DFT results

Within PBE0@PBE, the (1 1 0) surface of Mg2SO (#123) (4.9 Å slab) is found to have a computed band gap of 5.17 eV.
GaS (#186) was studied in LDA, where its computed band gap equals 1.31 eV. Experimentally, GaS (β) has a band gap of 2.5 eV (indirect).
Within PBE, Ti2TaNiPd2Ge3 (#38) is found to have a computed band gap of 0.00 eV.
Within r2SCAN, LiAgTaNbO6 (#146) is found to have a computed band gap of 2.62 eV.
Within PBEsol, the (1 0 0) surface of matlockite-type BaFCl (#129) (6.5 Å slab) is found to have a computed band gap of 4.70 eV.
The (110) surface of antifluorite Na2Se (Fm-3m) (14.5 Å film) was studied in MS2, where its computed band gap equals 2.46 eV.
Within HSE06, rock-salt YN is found to have a computed band gap of 1.08 eV. When it is measured, the band gap is 1.5 eV.
Within HSE06@PBE, the (0 1 0) surface of M'-YTaO4 (#13) (5.4 Å slab) is found to have a computed band gap of 6.63 eV. In experiments on YTaO4 (P2/c), the optical gap is 5.1 eV (at an unstated temperature, from absorption and luminescence, on a powder).
Within rSCAN, the (1 0 1) surface of LaCo2As2 (#139) (11.4 Å slab) is found to have a computed band gap of 0.00 eV.
RuGeS (Pmn21) was studied in PBE0@PBE, where its computed band gap equals 1.91 eV.
Mg2HfGeO6 (#8) was studied in HSE06, where its computed band gap equals 4.79 eV.
MoSSe (Pm) was studied in PBE0@PBE, where its computed band gap equals 1.79 eV. In experiments on MoSSe (Janus 1H monolayer, P3m1), the optical gap is 1.75 eV (monolayer, 77 K, photoluminescence).
Within LDA, B2SbAs (P-4m2) is found to have a computed band gap of 0.81 eV.
An ultrathin sheet of BiSbBr6 (#5) (number of layers: 2) was studied in r2SCAN+D3(BJ), where its computed band gap equals 2.73 eV.
The (10-10) surface of AlInO3 (#194) (8.5 Å slab) was studied in HSE06@PBE, where its computed band gap equals 3.03 eV.
Within r2SCAN, H2P2ZrO6 (#164) is found to have a computed band gap of 4.84 eV.
Within HSE06, the (001) surface of LiAlO2 (P41212) (6.3 Å film) is found to have a computed band gap of 5.47 eV.
A slab model of the (110) surface of AlAs (thickness ~12 Å, Sb replacing the outermost As atoms) was studied in LDA, where its computed band gap equals 0.49 eV.
The (11-20) surface of ordered In0.5Al0.5P0.5As0.5 (#160) (10.1 Å slab) was studied in PBE+rVV10L, where its computed band gap equals 0.84 eV.
ZnTiMoO6 (#8) was studied in PBE, where its computed band gap equals 2.09 eV.
The (1 0 0) surface of cuprostibite (Cu2Sb) (4.0 Å slab) was studied in vdW-DF2, where its computed band gap equals 0.00 eV. Experimentally, bulk Cu2Sb (P4/nmm) has a band gap of 0 eV (a metal, no gap).
Within HSE06@PBE, SbPO4 (#11) is found to have a computed band gap of 5.46 eV.
Within HSE06@PBE, the (1 0 0) surface of stishovite (SiO2) (#136) (6.3 Å slab) is found to have a computed band gap of 6.47 eV. Experimentally, bulk SiO2 (P42/mnm) has an optical gap of 8.75 eV (single crystal, 290 K, optical absorption threshold).
Within GLLB-SC, ordered W0.5Mo0.5SeTe (#6) is found to have a computed band gap of 1.26 eV.